Compound, Space group, System, Theory, Computed VBM–CBM gap [eV], observed
fergusonite lanthanum orthoniobate, No. 15, "(110) surface, 4.9 Å slab", r2SCAN, 4.8, "bulk LaNbO4 (monoclinic fergusonite, C2/c): band gap 4.35 eV (powder, UV-vis diffuse reflectance)"